{"formula": "trigonal InAl2As3", "sg": "P3m1", "xc": "GGA-PBE", "mean atomic volume [A^3/atom]": 25.6}
{"formula": "orthorhombic In4Al2B2Sb3As5", "sg": "Amm2", "xc": "PET-OMAD-S+D3(BJ) (machine-learned potential)", "mean atomic volume [A^3/atom]": 23.9}
{"formula": "rhombohedral Sc4In3N7", "sg": "R-3m", "case": "ordered R-3m structure with 14% unlike-atom pairs", "xc": "GGA-PBE", "mean atomic volume [A^3/atom]": 12.2}
{"formula": "hexagonal Mg2AsTe2", "sg": "P63/mmc", "case": "at p = 3 GPa", "xc": "PET-MAD-S 1.6 (machine-learned potential)", "remark": "doubtful: it relaxed to a cell whose proportions differ from the given one's by over 8%", "mean atomic volume [A^3/atom]": 23.9}
{"formula": "orthorhombic ordered Sn0.25Si0.25Ge0.5", "sg": "Pmm2", "case": "(010)-plane biaxial strain: -1%", "xc": "PET-OMAD-S (machine-learned potential)", "mean atomic volume [A^3/atom]": 24.5}
{"formula": "sinoite (disilicon dinitride oxide)", "xc": "PET-OMat-S (machine-learned potential)", "mean atomic volume [A^3/atom]": 12.2, "experimental value": "volume = 11.76 Å³/atom (diffraction)"}
{"formula": "TaNbP2", "sg": "P-6m2", "xc": "r²SCAN", "mean atomic volume [A^3/atom]": 15.9}
{"formula": "trigonal In3Al2GaO9", "sg": "P-3m1", "xc": "GGA-PBE", "mean atomic volume [A^3/atom]": 10.8}
{"formula": "Tl3NbS2Se2", "sg": "Fmm2", "case": "-3.6% biaxial strain in the (001) plane", "xc": "PET-MAD-S 1.6 (machine-learned potential)", "mean atomic volume [A^3/atom]": 28.8}
{"formula": "orthorhombic Sc2HfO5", "sg": "Cmc21", "case": "uniaxial strain ε = -1.2% along [100]", "xc": "MACE-MPA-0 (machine-learned potential)", "mean atomic volume [A^3/atom]": 13.7}
{"formula": "tetragonal InGa2P3", "sg": "I-4m2", "xc": "GFN1-xTB (tight binding)", "mean atomic volume [A^3/atom]": 23.4}
{"formula": "33R-carborundum", "sg": "R3m", "xc": "EDIP (force field)", "mean atomic volume [A^3/atom]": 10.4, "experimental value": "SiC (P3m1): volume = 10.34 Å³/atom (diffraction)"}